Computed values

Ru$_{2}$RhCo (Pmm2, orthorhombic), (001) plane strained biaxially by +1%
functional: PBEsol
density of states within about 0.4 eV of the Fermi level: 1.208 states/eV per atom
largest spin moment on one atom: 1.176 μB
energy relative to the unstrained cell: 4.592 meV/atom
mean in-plane stress, positive in tension: 5.832 GPa

Zn$_{3}$Al$_{2}$Ge$_{3}$N$_{8}$ (Cmm2, orthorhombic), (001) plane strained biaxially by +1.5%
functional: PBE
density of states within about 0.4 eV of the Fermi level: 0.022 states/eV per atom

MnCoN (Pnma, orthorhombic)
functional: LDA
density of states within about 0.4 eV of the Fermi level: 0.846 states/eV per atom
spin polarisation near the Fermi level: -7.61 %
largest spin moment on one atom: 2.474 μB

Zr$_{2}$CN (C2/m, monoclinic), uniaxial [010] strain of -1.6%
functional: LDA
density of states within about 0.4 eV of the Fermi level: 0.284 states/eV per atom
energy relative to the unstrained cell: 4.156 meV/atom
uniaxial stress, positive in tension: -6.757 GPa

RbC8 (Fddd)
functional: PBE
remark: doubtful
density of states within about 0.4 eV of the Fermi level: 0.191 states/eV per atom

HfTi$_{5}$N$_{6}$ (P$\bar{1}$, triclinic), (100) plane strained biaxially by +1.2%
functional: r2SCAN
density of states within about 0.4 eV of the Fermi level: 0.397 states/eV per atom
energy relative to the unstrained cell: 5.667 meV/atom
mean in-plane stress, positive in tension: 7.255 GPa

TeSe$_{3}$ (Cmmm, orthorhombic)
functional: PBEsol
density of states within about 0.4 eV of the Fermi level: 0.545 states/eV per atom

NbMn2 (P63/mmc)
functional: LAK
density of states within about 0.4 eV of the Fermi level: 1.299 states/eV per atom

Sc$_{2}$Bi$_{2}$AsCl (P3m1, trigonal)
functional: LDA
density of states within about 0.4 eV of the Fermi level: 0.762 states/eV per atom

MnS2 (Pa-3)
functional: SCAN
density of states within about 0.4 eV of the Fermi level: 0.137 states/eV per atom
spin polarisation near the Fermi level: -85.25 %
largest spin moment on one atom: 1.150 μB
experiment: MnS2 (pyrite, Pa-3): ordered moment 5 μB (for Mn)

WZrC$_{2}$ (P3m1, trigonal)
functional: r2SCAN+rVV10
density of states within about 0.4 eV of the Fermi level: 0.324 states/eV per atom

InB3N4 (C2/m), on the lattice of GaB3N4
functional: rev-vdW-DF2
density of states within about 0.4 eV of the Fermi level: 0.112 states/eV per atom

Cd$_{3}$MnO$_{4}$ (Pm$\bar{3}$m, cubic)
functional: PBEsol
remark: doubtful
density of states within about 0.4 eV of the Fermi level: 0.072 states/eV per atom

CoO (R$\bar{3}$m, rhombohedral)
functional: LDA
density of states within about 0.4 eV of the Fermi level: 0.891 states/eV per atom
largest spin moment on one atom: 2.201 μB
experiment: CoO (Fm-3m): ordered moment 3.98 μB (for Co, at a low temperature)

CSi5 (P-6m2)
functional: PBEsol
density of states within about 0.4 eV of the Fermi level: 0.151 states/eV per atom

Ta$_{3}$VC$_{4}$ (C2/m, monoclinic), chemically ordered, C2/m
functional: LAK
density of states within about 0.4 eV of the Fermi level: 0.372 states/eV per atom